Formula	Space group	Case	lab value	Theory	Result
W2SSe3	P-3m1	at 0.5 GPa	-	PBE+D3(BJ)	unit cell dimension a 3.240 Å; lattice parameter c 25.07 Å; D_calc 9.278 g/cm^3; mean distance to the closest neighbouring atom 2.491 Å; smallest first-neighbour distance of sulfur 2.418 Å; distance from sulfur to the furthest atom in its first coordination sphere 2.418 Å
tetragonal Fe₂BaPAs	I4mm, tetragonal	-	-	PBEsol	unit cell dimension a 3.832 Å; lattice parameter c 12.27 Å; D_calc 6.545 g/cm^3; mean distance to the closest neighbouring atom 2.428 Å; smallest first-neighbour distance of barium 3.316 Å; distance from barium to the furthest atom in its first coordination sphere 4.221 Å
trigonal lanthanum yttrium oxide (LaYO₃)	P3m1, trigonal	+0.75% uniaxial strain along [0001]	-	PBEsol	unit cell dimension a 3.772 Å; lattice parameter c 5.957 Å; D_calc 6.238 g/cm^3; mean distance to the closest neighbouring atom 2.308 Å; smallest first-neighbour distance of lanthanum 2.326 Å; distance from lanthanum to the furthest atom in its first coordination sphere 2.584 Å
tetragonal MoWN	I4₁md, tetragonal	-1% uniaxial strain along [110]	-	PBEsol	unit cell dimension a 4.222 Å; lattice parameter c 7.955 Å; D_calc 13.77 g/cm^3; mean distance to the closest neighbouring atom 2.092 Å; smallest first-neighbour distance of nitrogen 2.091 Å; distance from nitrogen to the furthest atom in its first coordination sphere 2.113 Å
tetragonal TaZrC₂	P4/mmm, tetragonal	-	-	r2SCAN	unit cell dimension a 3.241 Å; lattice parameter c 4.571 Å; D_calc 10.25 g/cm^3; mean distance to the closest neighbouring atom 2.285 Å
orthorhombic SnHfO₄	Cmmm, orthorhombic	+1% uniaxial strain along [010]	-	PBEsol	unit cell dimension a 6.780 Å; unit-cell parameter b 6.893 Å; lattice parameter c 3.185 Å; D_calc 8.059 g/cm^3; mean distance to the closest neighbouring atom 2.074 Å; smallest first-neighbour distance of oxygen 2.065 Å
trigonal Ge₂C	P3m1, trigonal	at 6 GPa	-	PBEsol	unit cell dimension a 3.175 Å; lattice parameter c 19.51 Å; D_calc 6.135 g/cm^3; smallest first-neighbour distance of germanium 1.950 Å; volume strain εV -4.925 %
diamond-cubic germanium	Fd3̄m, cubic	-	a = 5.658 Å (diamond, table headed low temperature), density = 5.323 g/cm³ (cubic, 298 K)	PBE	unit cell dimension a 5.760 Å; D_calc 5.048 g/cm^3; mean distance to the closest neighbouring atom 2.494 Å
body-centered cubic molybdenum	-	-	a = 3.14 Å (bcc, 298 K), density = 10.2 g/cm³ (bcc, 298 K)	PBEsol	unit cell dimension a 3.131 Å; D_calc 10.39 g/cm^3; mean distance to the closest neighbouring atom 2.711 Å
K2MgH4	I4/mmm	+1.2% biaxial strain in the (001) plane	unstrained K2MgH4 (I4/mmm): a = 4.036, c = 13.592 Å (diffraction)	PBEsol	unit cell dimension a 4.039 Å; lattice parameter c 13.34 Å; D_calc 1.626 g/cm^3; mean distance to the closest neighbouring atom 2.220 Å; smallest first-neighbour distance of hydrogen 1.990 Å; distance from hydrogen to the furthest atom in its first coordination sphere 2.020 Å
cubic CuPbK₂Cl₆	Fm3̄m, cubic	at 0.5 GPa	-	r2SCAN	unit cell dimension a 10.28 Å; D_calc 3.439 g/cm^3; mean distance to the closest neighbouring atom 2.687 Å; smallest first-neighbour distance of copper 2.410 Å; distance from copper to the furthest atom in its first coordination sphere 2.410 Å; volume strain εV -1.416 %
trigonal Al₂InScAs₄	P3m1, trigonal	-	-	LDA	unit cell dimension a 4.102 Å; lattice parameter c 27.27 Å; D_calc 4.291 g/cm^3; mean distance to the closest neighbouring atom 2.500 Å; smallest first-neighbour distance of arsenic 2.436 Å; distance from arsenic to the furthest atom in its first coordination sphere 2.632 Å